Calculations on Ge2Sn3S4Se6 [P3m1] with PET-OMat-S+D3(BJ) (machine-learned potential) yield an energy of formation of -0.3 eV per atom. Calculations on LiZrBi [P4/nmm] (on the lattice of ScZrBi) with DFT-r2SCAN yield a lowest optical phonon at the zone centre (negative if imaginary) of -47.05 cm⁻¹. With DFT-PBEsol, we obtain for TaTiMo10 [P-1] a bulk modulus of 260 GPa. With TPSSh, we obtain for ZnAl2O4 spinel [Fd-3m] (uniaxial strain ε = -0.75% along [110]) a computed band gap of 5.2 eV. With DFT-PBEsol, we obtain for hcp In [P6_3/mmc] a resistivity at 300 K of 11 μΩ cm. In the lab, In (body-centered tetragonal, I4/mmm) shows a resistivity of 8 μΩ cm (273 K). Calculations on LiYOSe [R3m] with DFT-r2SCAN yield a computed band gap of 2.6 eV. With DFT-r2SCAN, we obtain for Ag2In [Cmcm] (biaxially strained by +0.75% in the (001) plane) a density of states within about 0.2 eV of the Fermi level of 0.260 states/eV per atom, an energy relative to the unstrained cell of 0.776 meV/atom and a mean in-plane stress, positive in tension of 0.851 GPa. Calculations on Ti2MoGeSi5 [C2] with DFT-HSE06 yield a computed band gap of 0.0 eV. Calculations on TaNbV2N4 [Pmm2] with optPBE-vdW yield a computed band gap of 0.0 eV. With DD-RSH-CAM, we obtain for wurtzite SiC (shear strain of +4.5% between the [11-20] and [1-100] directions) a computed band gap of 3.3 eV. Experiment gives unstrained SiC (2H, P63mc) a band gap of 3.3 eV. With r2SCAN+rVV10, we obtain for Sc3AlO [P6_3/mmc] a density of states within about 0.2 eV of the Fermi level of 0.974 states/eV per atom. With DFT-r2SCAN, we obtain for Y3AuZn2 [P-3m1] a lattice constant a of 5.047 Å, a lattice constant c of 6.194 Å, a density of 7.224 g/cm³ and a mean distance to the nearest neighbour of 3.037 Å. Calculations on In3AlAsSb3 [P3m1] (constrained to the Ga3AlAsSb3 lattice) with DFT-r2SCAN yield a mean distance to the nearest neighbour of 2.577 Å and a mean distance from the In site to its 4 nearest neighbours of 2.633 Å. Calculations on WSO2 [Cmmm] with DFT-r2SCAN yield a mean distance from S to its 2 nearest neighbours of 2.287 Å. Calculations on CaLu2SnO6 [R3] with r2SCAN+D3(BJ) (remark: doubtful) yield a hole mass (harmonic mean over directions) of 4.363 m_e. Calculations on MgO [R-3m] with DFT-HSE06 yield a computed band gap of 5.8 eV. As measured, MgO (rock salt, Fm-3m) has a band gap of 7.83 eV.